Computed values

When Co$_{2}$N (space group #58) is calculated with r2SCAN meta-GGA, the volume is 8.9 Å³/atom. When it is measured, the volume is 9.52 Å³/atom (diffraction).
We ran PET-MAD-S 1.6+D3(BJ) (machine-learned potential) on GaAl$_{2}$P$_{2}$Sb (space group #119) (under uniaxial strain of -1.2% in the [001] direction) and found that its volume is 22.7 Å³/atom.
When pyrite-type SiN$_{2}$ is calculated with r2SCAN meta-GGA (remark: without LO-TO splitting), the highest zone-center phonon frequency is 1019 cm-1.
We ran PET-OMAD-S (machine-learned potential) on TaNb2Al (space group P4/mmm) and found that its bulk modulus is 149 GPa.
We ran DFT-LDA on LaBr$_{2}$I (space group #166) and found that its calculated band gap is 2.17 eV.
When scheelite-type ScVO$_{4}$ (space group #88) is calculated with DFT-LDA, the calculated band gap is 2.35 eV. Measurements on ScVO4 (I41/amd) find an optical gap of 3.49 eV (77 K, lowest band of the luminescence excitation spectrum).
When TiVN (space group #123) is calculated with PBEsol+DMFT, the calculated band gap is 0.00 eV.
We ran DFT (PBEsol) on Au$_{2}$SnSb (space group #166) and found that its phonon-limited resistivity at 300 K is 11.7 μΩ cm.
We ran MACE-MPA-0 (machine-learned potential) on Cs$_{2}$CaCd$_{2}$S$_{4}$ (space group #12) (ε = +2.4% along [100], all other strain components zero) and found that its energy relative to the unstrained cell is 2.119 meV/atom and its uniaxial stress, positive in tension is 0.900 GPa.
We ran N12 on Al5N2PAs2 (space group R3m) (at 2 GPa) and found that its volume is 16.0 Å³/atom.
We ran PET-OMat-S (machine-learned potential) on Cd$_{2}$ZnSe$_{3}$ (space group #36) and found that its mean lattice thermal conductivity at 300 K is 4.185 W/(m K) and its mean lattice thermal conductivity at 300 K with a single isotope of each element is 4.248 W/(m K). As measured, Cd2ZnSe3 (alloy, P63mc) has a thermal conductivity of 2.449 W/(m K) (295 K, photopyroelectric diffusivity and effusivity).
When ordered NaBr$_{0.75}$I$_{0.25}$ (space group #221) is calculated with DFT (PBEsol), the volume is 27.9 Å³/atom.
We ran rVV10 on Sn$_{3}$GeS$_{2}$Se$_{6}$ (space group #156) (under uniaxial strain of +2.4% in the [1$\bar{1}$00] direction) and found that its energy relative to the unstrained cell is 3.360 meV/atom and its uniaxial stress, positive in tension is 1.471 GPa.
We ran DFT (PBEsol) on Fe2BiSbO8 (space group Immm) (+1.6% uniaxial strain along [100]) (remark: without LO-TO splitting) and found that its highest zone-center phonon frequency is 684 cm-1.
We ran DFT (PBEsol) on LaPtNiGa (space group #160) and found that its formation energy is -0.74 eV/atom.
When ordered Mg$_{0.25}$Zn$_{0.75}$Se (space group #6) is calculated with r2SCAN meta-GGA, the mean electron effective mass is 0.15 m_e.